Nb2RuAg (P4/mmm) (on the lattice of Nb2RuNi) was studied in PET-OMat-S (machine-learned potential) (remark: without LO-TO splitting), where its top zone-centre optical mode equals 278 1/cm.
Within SevenNet-0 (machine-learned potential), Ag2PbS3 (Cmc21) (on the lattice of Ag2GeS3) (remark: doubtful: this method may have relaxed the cell to another structure than the given one; without LO-TO splitting) is found to have a top zone-centre optical mode of 242 1/cm.
NaLiCuPS4 (I-4, No. 82) (+1.6% biaxial strain in (001), no Poisson relaxation) was studied in r2SCAN (remark: without LO-TO splitting), where its top zone-centre optical mode equals 511 1/cm.
As2O2Te (I4/mmm, No. 139) was studied in HISS (remark: without LO-TO splitting), where its top zone-centre optical mode equals 410 1/cm.
Co2AgGa2 (P-3m1) was studied in HSE06 (remark: doubtful; without LO-TO splitting), where its top zone-centre optical mode equals 255 1/cm.
Within BEEF-vdW, Hf5Co (P4/mmm, No. 123) (remark: without LO-TO splitting) is found to have a top zone-centre optical mode of 161 1/cm.
Within HISS+SOC, magnesium antimonate (C2/m, No. 12) (remark: without LO-TO splitting) is found to have a top zone-centre optical mode of 861 1/cm.
PtAgCu6 (P4/mmm) was studied in MACE-MPA-0 (machine-learned potential) (remark: without LO-TO splitting), where its top zone-centre optical mode equals 212 1/cm.
Within PBEsol, calcium oxide (+3.6% shear deformation between [110] and [001]) (remark: without LO-TO splitting) is found to have a top zone-centre optical mode of 274 1/cm. When unstrained CaO (Fm-3m) is measured, the highest zone-centre phonon is 295 cm⁻¹ (infrared dielectric response).
tin selenide (Fmm2, No. 42) (3 GPa) was studied in r2SCAN+rVV10 (remark: without LO-TO splitting), where its top zone-centre optical mode equals 165 1/cm.
Within PET-OMAD-S (machine-learned potential), Y2S2Se (Immm, No. 71) (remark: without LO-TO splitting) is found to have a top zone-centre optical mode of 302 1/cm.
ZnHgSeTe (P3m1, No. 156) (+3% biaxial strain parallel to (001)) was studied in PBEsol (remark: without LO-TO splitting), where its top zone-centre optical mode equals 210 1/cm.
Within HSE06, CdZn3S3Se (R3m) (+3% shear strain between [0001] and [11-20]) (remark: without LO-TO splitting) is found to have a top zone-centre optical mode of 336 1/cm.
Ti6HfV2In3 (Cmmm, No. 65) was studied in r2SCAN (remark: without LO-TO splitting), where its top zone-centre optical mode equals 262 1/cm.
Sn3TeSe8 (R-3m) (+2.25% shear strain between [11-20] and [0001]) was studied in r2SCAN+D3(BJ) (remark: without LO-TO splitting), where its top zone-centre optical mode equals 249 1/cm.
VWCu2 (Cmmm, No. 65) was studied in PBEsol (remark: without LO-TO splitting), where its top zone-centre optical mode equals 275 1/cm.